Within DFT-PBEsol, orthorhombic Mn2Mo2Cr3Ru [Pmmm] (under 6 GPa pressure) (remark: doubtful) is found to have a calculated VBM–CBM gap of 0.00 eV.
Within r²SCAN+D3(BJ), monoclinic C12H12S4 [P2_1/c] (under 1 GPa pressure) is found to have a calculated VBM–CBM gap of 1.45 eV.
Within r²SCAN+D3(BJ), Ga2TeSe [P-6m2] (P-6m2 order with 33% unlike pairs) is found to have a calculated VBM–CBM gap of 0.60 eV. In experiments on GaTe0.5Se0.5 (alloy, monoclinic, C2/m), the band gap is 1.8 eV (nanostructure, photoluminescence).
rhombohedral InMgSb [R3m] (under biaxial strain of -1.2% in the (0001) plane) was studied in DFT-r2SCAN, where its strain along the (0001) plane normal equals 1.267 %.
In2Zr2Se3S3 [Pm] (+2% biaxial strain in the (001) plane) was studied in DFT-r2SCAN, where its a equals 6.761 Å, its cell parameter along the b axis equals 6.548 Å, its c-axis lattice parameter equals 6.678 Å, its D_calc equals 4.847 g/cm^3, its avg. NN distance rNN equals 2.673 Å and its minimum first-shell distance around Se equals 2.768 Å.
triclinic KAgHgS2 [P1] was studied in DFT-PBEsol, where its volume equals 26.5 A^3/atom.
orthorhombic BaSBr [Immm] was studied in DFT-PBEsol, where its incompressibility equals 25 GPa.
Sr3Nb2TiO9 [P-3m1] was studied in DFT-PBEsol (remark: without LO-TO splitting), where its highest-frequency Γ mode without LO–TO splitting equals 739 cm⁻¹.
tetragonal Ti5Se4 [I4/m] (under 7.5 GPa pressure) was studied in r²SCAN+SOC, where its D(E) averaged from about 0.2 eV below to about 0.2 eV above EF equals 0.637 states/eV per atom.
hexagonal neptunium(III) fluoride (NpF3) [P6_3/mmc] was studied in SevenNet-0 (machine-learned potential), where its volume equals 13.6 A^3/atom.
Within MACE-MPA-0 (machine-learned potential), tetragonal Ir2PtNi [I-4m2] is found to have a volume of 13.9 A^3/atom.
Within DFT-PBEsol, orthorhombic Nb2MoO8 [Cmm2] is found to have a mh* (harmonic average over directions) of 2.282 m_e.
Within PET-OMat-S (machine-learned potential), trigonal Mo3MnIn2C2 [P3m1] is found to have an incompressibility of 155 GPa.
Within DFT-HSE06, tetragonal Ba2CoOsO6 [P4/mmm] (P4/mmm configuration, 67% heteroatomic pairs) is found to have a D(E) averaged from about 0.4 eV below to about 0.4 eV above EF of 0.140 states/eV per atom, a spin polarisation in the vicinity of the Fermi level of 36.04 % and a largest atomic spin magnetic moment of 3.135 Bohr magnetons.
Within DFT-HSE06, tetragonal Co2PdFe4 [I4mm] (under biaxial strain of -0.8% in the (110) plane) is found to have a total magnetic moment per atom of 2.29 μ_B/atom.
orthorhombic YCoAl4 [Cmcm] was studied in PET-OMat-S (machine-learned potential), where its incompressibility equals 90 GPa.
Within DFT-PBEsol, In3Al4As4P3 [R3m] is found to have a ΔHf of -0.33 eV atom⁻¹.
orthorhombic Ba2SnAsBi [Cmc2_1] was studied in DFT-HSE06, where its calculated VBM–CBM gap equals 0.29 eV.
monoclinic VPtS2Se2 [Pm] (in the TaPtS2Se2 lattice) was studied in r²SCAN+D3(BJ), where its largest atomic spin magnetic moment equals 1.258 Bohr magnetons.
Within MACE-MPA-0 (machine-learned potential), Mg2Hg2S3Se [Cmm2] (on the lattice of Mg2Cd2S3Se) is found to have an incompressibility of 53 GPa.
Within SevenNet-0 (machine-learned potential), tetragonal Y2FeAu [P4/mmm] (under biaxial strain of +0.75% in the (001) plane) is found to have a volume of 22.0 A^3/atom.
Within DFT-HSE06, wolframite-type nickel(II) molybdate (-0.8% uniaxial strain parallel to [010]) is found to have a volume of 10.6 A^3/atom.
FrAgSnCl2F4 [C2] (+0.8% biaxial strain in the (001) plane) was studied in DFT-r2SCAN, where its volume equals 25.9 A^3/atom.
Within PET-OMat-S (machine-learned potential), CoTaNbSb3 [I212121] is found to have a lowest q = 0 optical phonon frequency ν_opt (minus sign if imaginary) of 61.54 cm⁻¹.